First-principles data

r2SCAN predicts that MgSn2O3 (space group R-3, rhombohedral) has a volume of 19.9 Å³ per atom.
r2SCAN gives Bi4Ta2O11 (space group P-1, triclinic) a bulk modulus of 88 GPa.
In the lab, CuAlO2 (R-3m) shows an electronic permittivity of 3.6 (single crystal, along c, refractive index from interference fringes). r2SCAN predicts that delafossite CuAlO2 (space group R-3m, rhombohedral) has a clamped-ion permittivity ε∞ computed with the r2SCAN functional of 5.25.
r2SCAN+rVV10 predicts that anti-ThCr2Si2-type Ce2BiO2(102) has an electron work function of 3.29 eV.
r2SCAN gives MgTeO4 (space group P21/c) a self-trapping energy EST of a hole of 0.52 eV and a self-trapped hole (STH) level above Ev of 1.65 eV.
r2SCANh predicts that K2Cu2ZrS4 (space group C2/m) has a calculated Eg^dir of 0.72 eV, a calculated energy gap including spin-orbit interaction of 0.72 eV, a density of 3.78 g cm⁻³ and an energy relative to competing phases of -10 meV/atom.
RPA on RPBE's orbitals, for r2SCAN's lowest face predicts that ThCu2Si2 (space group I4/mmm, tetragonal) has a γ_RPA of 1.49 J/m2.
r2SCAN gives Sr2AgGe2 (space group C2/m, monoclinic) a modulus of rigidity (G) of 28 GPa and a tensile modulus of 69 GPa.
r2SCAN gives Tm4ZrN5 (space group I4/m, tetragonal) (remark: 4f moments left out) a net magnetic moment μ of 0.00 μB per atom.
r2SCAN predicts that Ce3GaC (space group Pm-3m) has a volume of 24.3 Å³ per atom.
r2SCAN gives Ti3ON(10-14) (space group R3c, rhombohedral) a surface energy γ of 2.19 J/m2.
RPA, on RPBE's structures gives the (0001) surface of Zr6CN2 (space group P-31m) a ΔE_ads of CO at the RPA level of -2.44 eV.
r2SCAN predicts that Pb2Tb2O7 (space group Fd-3m, cubic) has a density of 9.20 g cm⁻³ and an energy relative to competing phases of -50 meV/atom.
r2SCAN predicts that ThIr (space group Cmcm, orthorhombic) has a volume of 23.4 Å³ per atom.
r2SCAN predicts that Pd8AgAu2(112) (space group C2/m, monoclinic) has a surface energy γ of 1.36 J/m2.
r2SCAN+rVV10 gives ordered Zr0.5Ti0.5Te2(001) (space group P2/m, monoclinic) a surface energy γ of 0.18 J/m2.
r2SCAN gives the (121) surface of Co4Pt (space group I4/m) (remark: on (121), with the saddle 0.33 eV below the gas) a r²SCAN barrier height Eb for dissociative chemisorption of gaseous H2S of 0.00 eV.
r2SCAN gives Y4Ni3Ir (space group Pmm2, orthorhombic) a calculated energy band gap of 0.00 eV.
r2SCAN+rVV10 gives Ge2Te2Se (space group Fdd2) a volume of 32.6 Å³ per atom.
r2SCAN+rVV10 gives GeIr2O6 (space group C2/m, monoclinic) a density of 10.26 g cm⁻³, an energy relative to competing phases of 242 meV/atom and a cohesive energy (E_coh) of 5.09 eV/atom.
r2SCAN+U+rVV10 gives RbFeMo2O8 (space group P-3) a density of 3.96 g cm⁻³.
r2SCAN gives PdIn12V3O28 (space group P1, triclinic) a volume of 11.9 Å³ per atom.
RPBE predicts that Pd4Au5(301) (space group I4/mmm, tetragonal) has an adsorption energy of atomic oxygen at the GGA-RPBE level of 2.017 eV, an OOH adsorption energy using the revised PBE functional of Hammer, Hansen and Nørskov of 4.19 eV and a ΔE_O* − ΔE_OOH* from RPBE of -2.17 eV.
r2SCAN gives Ti5CuSb3(0001) (space group P6_3/mcm, hexagonal) a surface energy γ of 1.43 J/m2.
r2SCAN predicts that PbPtTe (space group P2_13, cubic) has a modulus of rigidity (G) of 42 GPa and a tensile modulus of 110 GPa.
DD-r2SCANH with spin-orbit coupling predicts that GaAl2P3 (space group Cc) has a smallest vertical gap relative to the band gap Eg, both from DD-r2SCANH of 0.35 eV.
r2SCAN gives Sc6C3Se2 (space group C2/m, monoclinic) an elongation of the Wulff polyhedron of 1, a flatness of the crystal's equilibrium form of 1.174, a surface area fraction of the dominant form on the equilibrium crystal shape of 57 %, a Wulff-shape surface energy Σγ_hkl A_hkl/ΣA_hkl of 0.96 J/m2, a formation energy of a 5 nm nanoparticle of -1.032 eV/atom and an equilibrium morphology sphericity of 0.84.
r2SCAN predicts that Sr4Ge2O(010) (space group P2_1/m, monoclinic) has a r2SCAN molecular adsorption energy of N2 of -0.90 eV.
r2SCAN+U+rVV10 predicts that CrICl2 (space group C2/m) has a sliding energy barrier of 2.32 meV Å⁻² and an interlayer slip barrier (harder-to-shear interface if there are two) of 2.32 meV Å⁻².
r2SCAN predicts that Sc2TiN (space group Immm, orthorhombic) has a calculated energy band gap of 0.00 eV.
G₀W₀@r2SCAN (with r2SCAN's spin-orbit coupling added) predicts that ordered CdSn0.5Ge0.5P2 (space group I-4, tetragonal) has a calculated direct QP gap (G₀W₀+SOC) of 1.36 eV and a calculated G0W0+SOC direct–fundamental gap difference of 0.00 eV.
r2SCAN+rVV10 predicts that Pt3TlAs(201) (space group P4/nmm, tetragonal) has an electron work function of 4.67 eV.